DFT results

Task: estimate the PBEsol result for Ag2CuAl intermetallic (space group I-4m2, no. 119) (remark: without LO-TO splitting).
Answer: highest-frequency Γ mode without LO–TO splitting 236 1/cm

Q: What does PBEsol give for AuCu3-type YIn3 (space group Pm-3m) (-3% biaxial strain in the (001) plane)?
A: The mean density of states in a window of roughly ±0.2 eV centred on EF is 0.468 states/eV per atom, the Drude ħω_p (rms average over x, y and z) is 6.370 eV, the basal-plane Drude plasma energy ħω_p is 6.606 eV, the c-axis Drude plasma frequency is 5.870 eV, the ρ × λ (directional average) is 11.29 10⁻¹⁶ Ω m² and the resistivity–mean free path product in the basal plane is 10.40 10⁻¹⁶ Ω m².

Task: estimate the PBEsol result for AlN (aluminum nitride) (space group F-43m, no. 216) (remark: doubtful).
Answer: directional harmonic mean hole mass ⟨1/mh*⟩⁻¹ 0.653 mₑ

Q: What does PBE give for B2 LuAu?
A: The V/N is 22 Å3/atom.
Measurements on LuAu (Pm-3m) find a volume of 21.35 Å³/atom (diffraction).

Q: What does PBE give for zinc-blende GaAs (space group F-43m, no. 216) ((001) biaxial strain, ε = -3%)?
A: The V/N is 23 Å3/atom.
Experimentally, unstrained GaAs (F-43m) has a volume of 22.59 Å³/atom (diffraction).

Task: estimate the HSE06@PBE result for half-Heusler LiZnAs (space group F-43m, no. 216) (under 16 GPa).
Answer: calculated min. direct gap 2.639 eV
Experimentally, LiZnAs (F-43m) at ambient pressure has a band gap of 1.51 eV.

Task: estimate the PBEsol result for TaMo2CN2 (space group P3m1) (remark: without LO-TO splitting).
Answer: highest-frequency Γ mode without LO–TO splitting 704 1/cm

Task: estimate the r2SCAN result for IrCu intermetallic (space group Pmmn, no. 59).
Answer: softest optical mode frequency at q = 0 (negative if unstable) 96.26 1/cm

Q: What does PBEsol give for LaPt5 intermetallic (space group P6/mmm, no. 191)?
A: The crystallographic density Dx is 16.87 g cm⁻³, the mean distance to the closest neighbouring atom is 2.754 Å, the a-axis lattice constant is 5.379 Å, the lattice parameter c is 4.377 Å and the average distance from the Pt site to the atoms in its nearest-neighbour shell is 2.685 Å.
When it is measured, a = 5.393, c = 4.381 Å (polycrystal, X-ray diffraction).

Q: What does PBEsol give for BiH3 (bismuth hydride) (space group Pm-3m, no. 221)?
A: The calculated E_gap is 0.0 eV.

Q: What does LAK give for LiNO3 (space group R-3c, no. 167) (remark: doubtful: it includes the strain energy of another functional's geometry)?
A: The formation energy is -1.1 eV per atom.
Experimentally, it has a formation enthalpy of -482.2 kJ/mol (298 K).

Q: What does LDA give for LiPdGa2 (space group Fm-3m)?
A: The V/N is 14 Å3/atom.
Measurements on it find a volume of 13.87 Å³/atom (diffraction).

Task: estimate the PBE result for cubic SrF2 (space group Fm-3m) (-3.6% biaxial strain in the (001) plane).
Answer: V/N 16 Å3/atom
Experimentally, unstrained SrF2 (Fm-3m) has a volume of 16.26 Å³/atom (diffraction).

Q: What does r2SCAN give for beta-Sn (space group I41/amd) (+2.4% biaxial strain in the (001) plane)?
A: The softest optical mode frequency at q = 0 (negative if unstable) is 42.77 1/cm.

Q: What does PBEsol give for GaAlN2 (space group R3m)?
A: The crystallographic density Dx is 4.737 g cm⁻³, the mean distance to the closest neighbouring atom is 1.905 Å, the a-axis lattice constant is 3.139 Å, the lattice parameter c is 15.38 Å and the ⟨dNN⟩ (N site, 4-fold coordination) is 1.922 Å.

Q: What does PET-OMAD-S (machine-learned potential) give for ordered InP0.75As0.25 (space group P-4m2, no. 115)?
A: The VRH shear modulus G is 29.83 GPa, the aggregate Young's modulus Y (VRH) is 77.18 GPa, the single-crystal elastic constant C11 is 109.2 GPa, the single-crystal elastic constant C12 is 28.96 GPa, the single-crystal elastic constant C13 is 49.44 GPa and the single-crystal elastic constant C33 is 86.81 GPa.